DFT results

## CuPd$_{2}$In (Fm$\bar{3}$m)
LDA results
ΔE$_{f}$: -0.39 eV atom⁻¹

## AuAg$_{2}$MgBa (Imm2)
PBEsol results
remark: without LO-TO splitting
highest phonon wavenumber at q = 0 (without LO–TO splitting): 206 1/cm

## HfSeH$_{2}$ (R3m)
r2SCAN results
remark: doubtful
reciprocal of the direction-averaged inverse hole effective mass: 0.893 m₀

## AuCs$_{4}$Br$_{3}$ (Cmmm)
PBEsol results
reciprocal of the direction-averaged inverse hole effective mass: 1.699 m₀
VRH shear modulus G: 5.43 GPa
Hill Young's modulus E$_{H}$: 14.12 GPa
Voigt-Reuss-Hill Poisson ratio ν$_{VRH}$: 0.301
longitudinal sound speed in the polycrystalline material: 2.096 km/s

## CuBeP (R$\bar{3}$m)
r2SCAN results
ΔE$_{f}$: -0.21 eV atom⁻¹

## L21 Fe$_{2}$MnSi, +1.2% [110]/[001] shear strain
r2SCAN results
softest optical mode frequency at q = 0 (negative if unstable): 257.9 1/cm

## ordered CoSi$_{1.5}$Ge$_{0.5}$ (Pn$\bar{3}$m)
r2SCAN results
ΔE$_{f}$: -0.29 eV atom⁻¹

## GaTa$_{2}$C MAX phase (P6$_{3}$/mmc), uniaxial strain ∥ [1$\bar{1}$00]: -1.2%
PBEsol results
V/N: 13.9 Å³ per atom

## ordered In$_{0.25}$Al$_{0.75}$N (Amm2), uniaxial strain ∥ [100]: -0.8%
PBEsol results
elastic strain energy: 0.620 meV/atom
uniaxial stress (+ tensile, − compressive): -2.088 GPa

## ordered Cd$_{0.4}$Zn$_{0.6}$S$_{0.2}$Te$_{0.8}$ (R3m)
PET-OMAD-S+D3(BJ) (machine-learned potential) results
V/N: 27.5 Å³ per atom

## SnRuSc$_{2}$ (P4/mmm)
PBEsol results
theoretical VBM–CBM gap: 0.00 eV

## Mg2ZnTe3 (P-3m1)
TM results
V/N: 24.6 Å³ per atom

## Cd3SSeTe (Cm)
PBEsol results
ΔE$_{f}$: -0.52 eV atom⁻¹

## Al$_{2}$B$_{2}$P$_{3}$As (P3m1), +1.5% [0001]/[11$\bar{2}$0] shear strain
PBEsol results
DOS within ~0.2 eV of E$_{F}$: 0.086 states/eV per atom
elastic strain energy: 0.444 meV/atom
τ: 0.585 GPa

## ordered In$_{0.2}$Al$_{0.8}$N (R$\bar{3}$m), 12 GPa
PBEsol results
softest optical mode frequency at q = 0 (negative if unstable): 128.6 1/cm
Tr(κ$_{L}$)/3 at room temperature: 28.87 W/mK
κ$_{L}$ perpendicular to c at room temperature: 34.64 W/mK
lattice contribution to the c-axis thermal conductivity at room temperature: 17.34 W/mK
average lattice thermal conductivity of the isotopically pure crystal at room temperature: 28.92 W/mK

## AgZn$_{5}$ (P4/mmm), cell parameters taken from Au$_{5}$Ag
r2SCAN results
out-of-plane (c-axis) ρλ product: 8.668 10⁻¹⁶ Ω m²

## LuNbO4 (Cmcm)
PBEsol results
compression modulus: 68 GPa

## Bi3S3O2 (I4/mmm), +3% uniaxial strain along [100]
r²SCAN+D3(BJ) results
cell parameter along the c axis: 42.17 Å
crystal density: 7.573 g cm⁻³
nearest-neighbor distance averaged over all atoms: 2.395 Å
shortest O nearest-neighbour distance: 2.318 Å
first-shell O bond distance (max.): 2.370 Å
average transverse strain: -1.024 %
expt.: unstrained Bi3S3O2 (I4/mmm): a = 3.967, c = 41.285 Å (diffraction)

## PtRhRuMo (Pmmm)
r2SCAN results
V/N: 14.4 Å³ per atom

## Zr4Au3In (P4/mmm)
PBEsol results
softest optical mode frequency at q = 0 (negative if unstable): 65.92 1/cm
phonon contribution to the basal-plane electrical resistivity at room temperature: 22.67 μΩ cm
300 K lattice-scattering resistivity along c: 35.92 μΩ cm
EPC constant λ: 0.644
conduction-electron mean free path at room temperature: 3.805 nm

## WSi$_{5}$C$_{6}$ (P3m1)
HSE06 results
remark: without LO-TO splitting
highest phonon wavenumber at q = 0 (without LO–TO splitting): 923 1/cm

## Ga$_{2}$AlPO$_{7}$ (Cm)
TASK results
theoretical VBM–CBM gap: 6.23 eV

## ordered Rb$_{2}$PdAs$_{0.5}$P$_{1.5}$ (Pm)
r2SCAN results
ΔE$_{f}$: -0.63 eV atom⁻¹

## V$_{2}$Ba$_{2}$Se$_{2}$OF$_{2}$ (I4/mmm)
PBEsol results
remark: not the ground state; doubtful: it relaxed to a cell whose proportions differ from the given one's by over 8%
magnetic moment: 0.26 μ_B/atom